HSE06+D3(BJ) predicts that VNO$_{2}$F$_{6}$ (space group Cmmm, #65) (P = 4 GPa) has a computed minimum direct band gap of 5.174 eV. hybrid DFT (HSE06) gives Sc$_{2}$S$_{3}$ (space group R-3, #148) (P = 0.5 GPa) a computed minimum direct band gap of 2.819 eV. Experiment gives Sc2S3 (Fddd) at ambient pressure a band gap of 2.53 eV (powder, diffuse reflection spectroscopy). evGW0@r2SCAN predicts that ScGaN2 (space group Cmmm) has a computed minimum direct band gap of 1.977 eV. hybrid DFT (HSE06) predicts that RbK2ReO4 (space group I-4) (+0.8% biaxial strain in the (001) plane) has a computed minimum direct band gap of 3.470 eV, a strain energy E$_{s}$ of 0.493 meV atom⁻¹ and a mean biaxial stress (tension positive) of 0.486 GPa.